Simulation summary

Measurements on MoN (P63mc) find a volume of 10.01 Å³/atom (diffraction). We ran PBE on delta2-molybdenum mononitride and found that its average volume per atom is 10.1 Å³ per atom.

We ran PBEsol on orthorhombic PdPtGeSi (Pmn21) (-1% strain applied along the [001] axis) and found that its maximum first-shell Pd–neighbour separation r_max is 3.074 Å and its average transverse strain is 0.365 %.

We ran RPBE on rhombohedral SnMnSe3 (R3) (spin-paired calculation) (remark: doubtful: it includes the strain energy of another functional's geometry) and found that its energy relative to the FM-initialized state is 974.9 meV per Mn atom.

When Ga4HfO8 (C2/m) is calculated with PBEsol, the average volume per atom is 11.7 Å³ per atom.

We ran PBEsol on trigonal Ga2PAs (P3m1) (lattice parameters set to In2PAs values) and found that its lowest zone-center optical phonon frequency (negative if imaginary) is 54.70 cm^-1.

In the lab, AlAs (F-43m) shows an electron mass of 0.71 m_e (low temperature). When zinc-blende aluminum arsenide is calculated with r2SCAN, the m_e* is 0.31 m₀.

When trigonal SnMg2S3 (P-3m1) is calculated with PET-OMat-S (machine-learned potential), the arithmetic mean of the Voigt and Reuss shear moduli is 39.50 GPa, the Young's modulus (Voigt–Reuss–Hill average) is 98.32 GPa, the elastic stiffness coefficient c11 is 110.9 GPa, the elastic stiffness coefficient c12 is 37.90 GPa, the elastic stiffness coefficient c13 is 40.08 GPa and the elastic stiffness coefficient c33 is 120.6 GPa.

We ran MACE-MPA-0+D3(BJ) (machine-learned potential) on NaNbO3 (R3c) and found that its lowest zone-center optical phonon frequency (negative if imaginary) is 100.0 cm^-1.

When monoclinic InScN2 (C2/m) (-2.25% biaxial (001) strain at constant perpendicular cell length) is calculated with PBEsol, the calculated E_g (direct) is 1.540 eV.

When orthorhombic Sn2NiAg5 (Pmm2) is calculated with LDA, the bulk elastic modulus is 125 GPa.

We ran PBE on a two-dimensional crystal of Ta2PdS3Se3 (uniaxially strained in-plane by +2.4%, normal to a shortest lattice vector) (remark: doubtful) and found that its work function φ is 5.33 eV.

We ran r2SCAN on tetragonal In2Ba (P4/nmm) (-4.5% [110] uniaxial strain, lateral dimensions fixed) and found that its lowest zone-center optical phonon frequency (negative if imaginary) is 50.16 cm^-1.